Comparing methods with experiment: volume

C2H2AgN7O4 (P212121): calculated: r²SCAN+rVV10 10.99 Å³/atom | experiment: 11.46 Å³/atom (173 K, diffraction)
Na2Y2O(BO3)2 (P21/c): calculated: DFT (r2SCAN) 11.43 Å³/atom | experiment: 11.49 Å³/atom (diffraction)
C6H12ClNO3 (P21): calculated: r²SCAN+rVV10 8.49 Å³/atom | experiment: 8.79 Å³/atom (90 K, diffraction)
Na2Pd(NO3)4 (P21/c): calculated: DFT (r2SCAN) 13.04 Å³/atom | experiment: 13.06 Å³/atom (diffraction)
Mg(HSO4)2·H2O (P21/c): calculated: r²SCAN+rVV10 9.75 Å³/atom | experiment: 10.22 Å³/atom (diffraction)
Gd2InGe2 (P4/mbm): calculated: DFT (PBE) 23.77 Å³/atom; PBE+U 23.84 Å³/atom; DFT (r2SCAN) 23.32 Å³/atom | experiment: 22.78 Å³/atom (120 K, diffraction)
C6H10Cu2N20 (P21/c): calculated: r²SCAN+rVV10 10.3 Å³/atom | experiment: 10.66 Å³/atom (298 K, diffraction)
Ca2Nb2O6F (Fd-3m): calculated: DFT (PBEsol) 12.45 Å³/atom | experiment: 12.95 Å³/atom (diffraction)
C8H6CrO4 (P-1): calculated: r²SCAN+rVV10 10.9 Å³/atom; rVV10 11.13 Å³/atom; DFT-LDA 10.18 Å³/atom | experiment: 11.65 Å³/atom (137 K, diffraction)
FeC4O4Br2 (C2): calculated: r²SCAN+U+rVV10 18.22 Å³/atom | experiment: 18.77 Å³/atom (120 K, diffraction)
C21H21OP (R3): calculated: r²SCAN+rVV10 9.41 Å³/atom | experiment: 9.99 Å³/atom (293 K, diffraction)
K3NaCr2O8 (C2/c): calculated: DFT (r2SCAN) 15.68 Å³/atom | experiment: 15.86 Å³/atom (diffraction); 15.88 Å³/atom (diffraction)
Ca(SCN)2 (C2/c): calculated: DFT (PBEsol) 16.71 Å³/atom; PBEsol+D3(BJ) 16.01 Å³/atom; hybrid DFT (HSE06) 17.75 Å³/atom; r²SCAN+rVV10 16.83 Å³/atom; DFT (r2SCAN) 17.32 Å³/atom; PET-MAD-S 1.6 (machine-learned potential) 17.2 Å³/atom; HSEsol 16.75 Å³/atom; r²SCAN+SOC 17.32 Å³/atom | experiment: 17.37 Å³/atom (diffraction)
La5Ge4 (Pnma): calculated: r²SCAN+rVV10 28.54 Å³/atom; DFT (r2SCAN) 28.97 Å³/atom | experiment: 28.46 Å³/atom (diffraction)
Li3TbBi2 (P-3m1): calculated: PET-OMat-S (machine-learned potential) 23.02 Å³/atom; MACE-MPA-0 (machine-learned potential) 22.72 Å³/atom; hybrid DFT (HSE06) 22.63 Å³/atom; SevenNet-0 (machine-learned potential) 23.09 Å³/atom; DFT (PBEsol) 22.23 Å³/atom; DFT (r2SCAN) 22.72 Å³/atom | experiment: 22.48 Å³/atom (200 K, diffraction)
Na3Gd(BO3)2 (P21/c): calculated: DFT (r2SCAN) 11.84 Å³/atom | experiment: 12.04 Å³/atom (293 K, diffraction); 12.04 Å³/atom (293 K, diffraction)